DFT results

Formula; Space group; Case; Functional; Remark; Result; observed
tetragonal barium tungstate (BaWO4); I41/amd; -; vdW-DF2; -; "arithmetic mean of the Voigt and Reuss shear moduli 13.44 GPa; polycrystalline Young's modulus (Hill) 37.23 GPa; stiffness matrix element C11 101.2 GPa; stiffness matrix element C12 17.92 GPa; stiffness matrix element C13 33.03 GPa"; -
tetragonal RhCo3Ni2Ga6; I4/mmm; -; DFT-r2SCAN; doubtful; "arithmetic mean of the Voigt and Reuss shear moduli 74.15 GPa; polycrystalline Young's modulus (Hill) 195.1 GPa; stiffness matrix element C11 292.4 GPa; stiffness matrix element C12 88.93 GPa; stiffness matrix element C13 146.5 GPa; stiffness matrix element C33 241.4 GPa"; -
monoclinic Pt7Al3; C2/m; -; EAM (force field); -; "arithmetic mean of the Voigt and Reuss shear moduli 59.37 GPa; polycrystalline Young's modulus (Hill) 164.2 GPa; isotropic Poisson ratio (VRH) 0.383; longitudinal sound velocity v_l (polycrystalline) 4.424 km s⁻¹; polycrystalline shear wave velocity 1.927 km s⁻¹; Debye temperature from elastic constants 262.6 K"; -
Ti4In2Sn5Ge; Cm; -; PET-OMat-S (machine-learned potential); -; "arithmetic mean of the Voigt and Reuss shear moduli 40.71 GPa; polycrystalline Young's modulus (Hill) 104.8 GPa; isotropic Poisson ratio (VRH) 0.287; longitudinal sound velocity v_l (polycrystalline) 4.346 km s⁻¹; polycrystalline shear wave velocity 2.373 km s⁻¹; Debye temperature from elastic constants 286.5 K"; -
monoclinic Ca2SnN2; C2/m; -; PET-OMat-S (machine-learned potential); -; "arithmetic mean of the Voigt and Reuss shear moduli 43.29 GPa; polycrystalline Young's modulus (Hill) 107.1 GPa; isotropic Poisson ratio (VRH) 0.237; longitudinal sound velocity v_l (polycrystalline) 5.366 km s⁻¹; polycrystalline shear wave velocity 3.148 km s⁻¹; Debye temperature from elastic constants 402.1 K"; -
Ti3NbRu3Co; Amm2; -; MACE-MPA-0 (machine-learned potential); -; "arithmetic mean of the Voigt and Reuss shear moduli 68.36 GPa; polycrystalline Young's modulus (Hill) 184.4 GPa; isotropic Poisson ratio (VRH) 0.348; longitudinal sound velocity v_l (polycrystalline) 5.883 km s⁻¹; polycrystalline shear wave velocity 2.838 km s⁻¹; Debye temperature from elastic constants 388.2 K"; -
cubic PuMg2; Fd-3m; -; DFT-r2SCAN; doubtful; "arithmetic mean of the Voigt and Reuss shear moduli 12.44 GPa; polycrystalline Young's modulus (Hill) 33.47 GPa; stiffness matrix element C11 65.11 GPa; stiffness matrix element C12 21.33 GPa; stiffness matrix element C44 8.37 GPa; isotropic Poisson ratio (VRH) 0.345"; -
trigonal IrNi3Ge2; P3m1; -; PET-OMat-S (machine-learned potential); -; "arithmetic mean of the Voigt and Reuss shear moduli 29.16 GPa; polycrystalline Young's modulus (Hill) 82.82 GPa; stiffness matrix element C11 257.3 GPa; stiffness matrix element C12 200.3 GPa; stiffness matrix element C13 136.1 GPa; stiffness matrix element C33 176.0 GPa"; -
C2H12F6N6Ti; C2/m; -; SevenNet-0+D3(BJ) (machine-learned potential); -; "arithmetic mean of the Voigt and Reuss shear moduli 6.52 GPa; polycrystalline Young's modulus (Hill) 17.78 GPa; isotropic Poisson ratio (VRH) 0.364"; -
orthorhombic MoCu3RuNi3; Amm2; -; SevenNet-0 (machine-learned potential); -; "arithmetic mean of the Voigt and Reuss shear moduli 54.08 GPa; polycrystalline Young's modulus (Hill) 149.3 GPa; ω_max(Γ) of the simulation cell 292.1 cm⁻¹; configurational energy (Pmm2 ordering taken as zero) -8.920 meV per atom; isotropic Poisson ratio (VRH) 0.381; longitudinal sound velocity v_l (polycrystalline) 5.427 km s⁻¹"; -
cubic Nb6AlPb; Pm-3; -; PET-OMAD-S (machine-learned potential); -; "arithmetic mean of the Voigt and Reuss shear moduli 45.01 GPa; polycrystalline Young's modulus (Hill) 122.4 GPa; stiffness matrix element C11 234.5 GPa; stiffness matrix element C12 100.7 GPa; stiffness matrix element C44 34.34 GPa; isotropic Poisson ratio (VRH) 0.360"; -
cubic Rh7Ag; Fm-3m; -; GFN1-xTB (tight binding); -; "arithmetic mean of the Voigt and Reuss shear moduli 47.94 GPa; polycrystalline Young's modulus (Hill) 132.0 GPa; stiffness matrix element C11 246.8 GPa; stiffness matrix element C12 144.2 GPa; stiffness matrix element C44 45.83 GPa; isotropic Poisson ratio (VRH) 0.377"; -
wurtzite HgSe; P63mc; -; Stillinger-Weber (force field); -; "arithmetic mean of the Voigt and Reuss shear moduli 18.83 GPa; polycrystalline Young's modulus (Hill) 50.37 GPa; stiffness matrix element C11 78.14 GPa; stiffness matrix element C12 40.25 GPa; stiffness matrix element C13 36.44 GPa; stiffness matrix element C33 81.96 GPa"; HgSe (F-43m): shear modulus 14.8 GPa (isotropic average of measured elastic constants)
rhombohedral Ti6GaN; R-3; -; MACE-MPA-0 (machine-learned potential); -; "arithmetic mean of the Voigt and Reuss shear moduli 42.54 GPa; polycrystalline Young's modulus (Hill) 114.3 GPa; stiffness matrix element C11 203.9 GPa; stiffness matrix element C12 93.25 GPa; stiffness matrix element C13 70.60 GPa; stiffness matrix element C33 220.0 GPa"; -
triclinic C6H8Br4Hg2N2; P-1; on the lattice of C6H8Cl4Hg2N2; rVV10; -; "arithmetic mean of the Voigt and Reuss shear moduli 6.03 GPa; polycrystalline Young's modulus (Hill) 16.74 GPa; isotropic Poisson ratio (VRH) 0.389"; -
ZrSn2S2Se4; Cm; -; PET-OMat-S+D3(BJ) (machine-learned potential); -; "arithmetic mean of the Voigt and Reuss shear moduli 16.91 GPa; polycrystalline Young's modulus (Hill) 43.26 GPa; isotropic Poisson ratio (VRH) 0.279"; -